When CdSiCl$_{6}$ (R$\bar{3}$, rhombohedral) is calculated with r²SCAN-L, the formation energy is -1.11 eV/atom.
We ran LDA on PdSe (R$\bar{3}$m, rhombohedral) and found that its formation energy is -0.25 eV/atom.
We ran RPA@r²SCAN on TiMo$_{5}$ (Cmmm, orthorhombic) and found that its formation energy is -0.12 eV/atom.
We ran LDA on Ba2SrCdTe4 (Imma) (Imma order with 46% unlike pairs) (remark: doubtful: it includes the strain energy of another functional's geometry) and found that its formation energy is -1.35 eV/atom.
We ran optB88-vdW on Sc$_{3}$Hf$_{2}$TaCo$_{6}$ (Cmmm, orthorhombic) (remark: doubtful: it includes the strain energy of another functional's geometry) and found that its formation energy is -0.41 eV/atom.
When LiNaBi$_{2}$Te$_{4}$ (Imma, orthorhombic) (Imma order with 46% unlike pairs) is calculated with LDA (remark: doubtful: it includes the strain energy of another functional's geometry), the formation energy is -0.52 eV/atom.
When AgTiTe$_{2}$ (Cm, monoclinic) is calculated with r²SCAN, the formation energy is -0.49 eV/atom.
We ran GGA-PBEsol on NbPt$_{5}$Zn$_{2}$ (I4/mmm, tetragonal) and found that its formation energy is -0.61 eV/atom.
When Cu$_{2}$HgPbSe$_{2}$Te$_{2}$ (C2, monoclinic) is calculated with r²SCAN, the formation energy is -0.21 eV/atom.
We ran RPA@r²SCAN on Li$_{2}$AlBSe$_{4}$ (I$\bar{4}$, tetragonal) (remark: doubtful: it includes the strain energy of another functional's geometry) and found that its formation energy is -0.99 eV/atom.
When As2TeSeBr2 (Cm) is calculated with rVV10, the formation energy is -0.29 eV/atom.
We ran GGA-PBEsol on Ti2MoGe2Si4 (C222) and found that its formation energy is -0.56 eV/atom.
We ran GGA-PBEsol on ScCoCuSn (F$\bar{4}$3m, cubic) and found that its formation energy is -0.38 eV/atom.
When Mn$_{3}$Si$_{4}$ (I4/mmm, tetragonal) (spins ferromagnetic) is calculated with MS-B86bl (remark: doubtful: it includes the strain energy of another functional's geometry), the formation energy is -0.31 eV/atom.
We ran MS0 on In4N3P (Cc) and found that its formation energy is 0.12 eV/atom.
We ran r²SCAN+rVV10 on W2CrTe4Se2 (P3m1) (spins ferromagnetic) and found that its formation energy is -0.20 eV/atom.
When Sc$_{5}$In$_{2}$N$_{7}$ (C2/m, monoclinic) (C2/m order with 38% unlike pairs) is calculated with r²SCAN+rVV10 (remark: doubtful: it includes the strain energy of another functional's geometry), the formation energy is -1.62 eV/atom.
When Ta4Nb5 (I4/mmm) is calculated with SCAN (remark: doubtful: it includes the strain energy of another functional's geometry), the formation energy is 0.00 eV/atom.
We ran r²SCAN on In$_{5}$GaP$_{5}$As (Pmm2, orthorhombic) and found that its formation energy is -0.38 eV/atom.
When Li$_{2}$MgI$_{4}$ (Cmmm, orthorhombic) is calculated with GGA-PBEsol, the formation energy is -1.35 eV/atom.
When YTaO4 (P21) is calculated with GGA-PBEsol, the formation energy is -3.31 eV/atom. Experiment gives YTaO4 (M' monoclinic, P2/c) a formation enthalpy of -2067 kJ/mol (powder, 298 K, oxide melt solution calorimetry with literature oxide enthalpies).
We ran LDA on Ca3SiO5 (I4/mcm) and found that its formation energy is -3.55 eV/atom. Measurements on Ca3SiO5 (phase not stated) find a formation enthalpy of -2929.2 kJ/mol (single crystal, 298 K).
We ran r²SCAN on CaMgGa$_{4}$ (P6/mmm, hexagonal) and found that its formation energy is -0.34 eV/atom.
When Ca2ScPd4Ge3 (P-4m2) is calculated with SCAN (remark: doubtful: it includes the strain energy of another functional's geometry), the formation energy is -0.88 eV/atom.
When SmAuGe (Cmc2$_{1}$, orthorhombic) is calculated with PET-OMat-S (machine-learned potential), the formation energy is -0.85 eV/atom.
We ran r²SCAN on Sn$_{6}$Ge$_{7}$Si$_{3}$ (Pm, monoclinic) and found that its formation energy is 0.12 eV/atom.
When LiMnI$_{4}$ (P2/m, monoclinic) is calculated with rev-vdW-DF2, the formation energy is -0.91 eV/atom.
We ran r²SCAN+rVV10+SOC on NbZrW$_{2}$C$_{4}$ (P$\bar{1}$, triclinic) (remark: doubtful: it includes the strain energy of another functional's geometry) and found that its formation energy is -0.36 eV/atom.
We ran PET-OMat-S (machine-learned potential) on MnCo5Ga6 (Cmmm) and found that its formation energy is -0.22 eV/atom.
When LiVPO$_{5}$ (C2/m, monoclinic) is calculated with LDA (remark: doubtful: it includes the strain energy of another functional's geometry), the formation energy is -2.50 eV/atom.
When AgGe (P6/mmm, hexagonal) is calculated with SCAN, the formation energy is 0.37 eV/atom.
When Ag$_{2}$F$_{3}$ (R$\bar{3}$c, rhombohedral) (started as R-3) is calculated with SCAN (remark: doubtful: it includes the strain energy of another functional's geometry), the formation energy is -1.22 eV/atom.